Computed values

SevenNet-0 (machine-learned potential) gives CoCuIn2 in P4/mmm (remark: not the ground state; doubtful: it relaxed to a cell whose proportions differ from the given one's by over 8%; without LO-TO splitting) a highest-frequency Γ mode without LO–TO splitting of 175 cm-1. DFT (PBEsol) gives GeSi2O6 in C2 (-1.6% uniaxial strain along [001]) an average volume per atom of 13.0 A^3/atom. DFT-LDA gives cubic Si3N4 an average volume per atom of 8.2 A^3/atom. Experiment gives Si3N4 (P63/m) a volume of 10.39 Å³/atom (150 K, diffraction). DFT (PBEsol) gives Ir2Co5Ni in C2/m (+0.8% uniaxial strain along [100]) a magnetic moment per atom of 1.11 μB/atom. DFT (PBEsol) predicts that Sn2SeTe in R-3m (at 6 GPa) has an average volume per atom of 26.0 A^3/atom. r2SCAN+rVV10 predicts that CrTaTe4 in P2/m (spins ferromagnetic) (remark: doubtful: it includes the strain energy of another functional's geometry) has a formation energy from the elements of -0.37 eV/atom. BLYP predicts that a 2D slab of MoS2 (+2.4% biaxial strain in its plane) (remark: without LO-TO splitting) has a highest-frequency Γ mode without LO–TO splitting of 421 cm-1. rigid-ion Morse (force field) predicts that Sn3GeO8 in Immm (-1.5% uniaxial strain along [010]) has an average volume per atom of 11.2 A^3/atom. DFT-LDA gives ZrSSe in P3m1 a CBM effective mass of 0.49 m₀. DFT (PBEsol) gives Sn4S4SeTe3 in R3m an average volume per atom of 27.1 A^3/atom. DFT (PBE) gives Bi2TaSbO8 in Cm (+1.5% biaxial strain in the (010) plane, other dimensions held) a hole effective mass (harmonic mean over directions) of 1.488 m₀. DFT (PBE) predicts that hcp Ru has an average volume per atom of 13.8 A^3/atom. Experiment gives Ru (P63/mmc) a volume of 13.57 Å³/atom (diffraction).